Simulation summary

Crystal	Symmetry	System	Method	Remark	Result	experiment
tetragonal Mo2Ag2CoAl3	P4mm	-	PET-OMat-S (machine-learned potential)	-	formation enthalpy 0.10 eV atom⁻¹	-
tetragonal Pd9InSn2	P4/mmm	-	PBEsol	-	theoretical band gap Eg 0.00 eV	-
tetragonal MnNi2In3	P4/mmm	-	PBEsol	-	atomic volume 15.5 A^3/atom	-
rhombohedral MnHgTe2	R-3m	↑↑ spin arrangement	HSE06	-	magnetization M 0.87 μB per atom	-
monoclinic IrSnTe	P2_1/c	-	HSE06	-	lowest photon energy hν with α ≥ 10 μm⁻¹ 1.519 eV; reflectivity at 589 nm 45.84 %; refractive index at 589 nm 4.713; extinction coefficient κ (λ = 589 nm) 1.474; refractive index at 193 nm 1.553; extinction coefficient κ (λ = 193 nm) 2.629	-
trigonal PbHfN2O8	P-3	-	HSE06	-	ρ_calc 6.374 g cm⁻³; average nearest-neighbour interatomic distance 1.530 Å; lattice constant a 4.636 Å; lattice parameter c 7.581 Å; mean distance d_avg of the 12 nearest atoms from the Pb site 2.868 Å	-
trigonal ordered GaSe0.625S0.375	P3m1	under biaxial strain of -1% in the (0001) plane	rev-vdW-DF2	-	theoretical lowest direct bandgap 1.147 eV	-
cubic LiHfIrSn	F-43m	-	r2SCAN	-	hole effective mass (harmonic mean over directions) 0.627 mₑ; Hill shear modulus 81.48 GPa; Young's modulus E in the Hill approximation 208.2 GPa; C11 225.4 GPa; C12 121.0 GPa	-
rhombohedral Cd3BeS4	R-3m	-	r2SCAN	-	atomic volume 18.3 A^3/atom	-
ZrNbZn6	Cmmm	Cmmm order	r2SCAN	-	atomic volume 15.6 A^3/atom	-
trigonal Ti3V3CN5	P3m1	-	MACE-MPA-0 (machine-learned potential)	-	atomic volume 9.2 A^3/atom	-
monoclinic RuAg2O2F4	C2/m	(010) biaxial strain, ε∥ = -3%, ε⊥ = 0	TPSSh	-	theoretical band gap Eg 1.53 eV	-
monoclinic InSiGe2C3N	Pm	-	LDA	-	average electron effective mass 0.37 mₑ	-
MgSnBr6	R-3	-	PBEsol	-	formation enthalpy -1.04 eV atom⁻¹	-
cubic Mo3Mg	Pm-3n	-	r2SCAN	-	atomic volume 15.8 A^3/atom	-
orthorhombic Ag2AuCu5	Imma	-	GAM	-	DOS within ~0.4 eV of EF 0.262 states/eV per atom	-
rhombohedral Ti2Co3Sn2	R3m	-	PET-OMat-S (machine-learned potential)	-	atomic volume 15.4 A^3/atom	-
BeZnSi2As4	I-4	-	PBEsol	-	atomic volume 20.1 A^3/atom	-
tetragonal Ca4SbSe2Cl	I4/mmm	-	PBEsol	-	formation enthalpy -1.78 eV atom⁻¹	-
tetragonal Co3Si2	P4/mmm	-	r2SCAN	-	formation enthalpy -0.31 eV atom⁻¹	-
NbMoF6	P4/mmm	-	r2SCAN	-	formation enthalpy -2.77 eV atom⁻¹	-
orthorhombic MnRhCu6	Fmmm	-	MACE-MPA-0 (machine-learned potential)	without LO-TO splitting	maximum zone-center phonon frequency (no LO-TO splitting) 231 cm^-1	-
tetragonal CrOF2	P4/mmm	-	PBEsol	not the ground state	transverse wave speed cT in a polycrystalline solid 4.783 km s⁻¹; θD from the mean sound velocity 678.7 K	-
rhombohedral ScNiO3	R3c	-	r2SCAN	-	formation enthalpy -2.43 eV atom⁻¹	-
monoclinic Ag4SeF2	P2_1/m	-	HSE06	doubtful: it includes the strain energy of another functional's geometry	energy difference ΔE with respect to the I4/mmm phase -28.45 meV per atom	-
tetragonal RhPd8	I4/mmm	-	PET-OMAD-S (machine-learned potential)	-	formation enthalpy 0.04 eV atom⁻¹	-
cubic RbKZnS	F-43m	-	r2SCAN	without LO-TO splitting	maximum zone-center phonon frequency (no LO-TO splitting) 125 cm^-1	-
ZrSi	Cmmm	-	optB88-vdW	-	DOS within ~0.2 eV of EF 0.441 states/eV per atom; Fermi-surface average of vF 4.528 10⁵ m/s	-
MgSnP2O8	C2/m	-0.5% biaxial strain in the (010) plane	r2SCAN	-	E_strain 0.457 meV per atom; average in-plane stress (tensile positive) -0.767 GPa	-
monoclinic Ge2Sn2SeTe3	C2/m	-	HSE06	-	theoretical band gap Eg 0.41 eV	-
Nb5Pt2	I4/mmm	-	PBEsol	without LO-TO splitting	maximum zone-center phonon frequency (no LO-TO splitting) 234 cm^-1	-
orthorhombic PbO	-	-	r2SCAN+D3(BJ)	-	atomic volume 19.4 A^3/atom	volume = 19.30 Å³/atom (diffraction)